Computed values

tantalum niobium molybdenum phosphide Ta3Nb2Mo2P7 (P3m1, trigonal), Zr at the Nb position (site 2 of 2), 1 of 6 replaced | GGA-PBEsol | density of states N(E) averaged over approximately E_F ± 0.4 eV: 0.341 states/eV per atom
SiN2 (Pa-3) | GGA-PBEsol | median optical transition energy: 10.33 eV
PuSb (Fm-3m) | GGA-PBEsol | magnetic moment: 2.51 μ_B/atom [observed: saturation moment per atom 0.335 μB (magnetization along the easy [100] axis)]
PdNi7 intermetallic (R-3m, rhombohedral) | GGA-PBEsol | density of states N(E) averaged over approximately E_F ± 0.2 eV: 1.659 states/eV per atom | spin polarization ratio near the Fermi energy: -78.27 % | largest single-site spin moment (m_max): 0.706 μ_B